How well do first-principles methods describe NaH2AsO4·H2O (P21/m)?

Volume
- calculated, PBEsol: 10.3 Å³/atom
- calculated, r2SCAN+rVV10: 10.03 Å³/atom
- calculated, SevenNet-0+D3(BJ) (machine-learned potential): 10.36 Å³/atom
- measured: 10.66 Å³/atom (diffraction)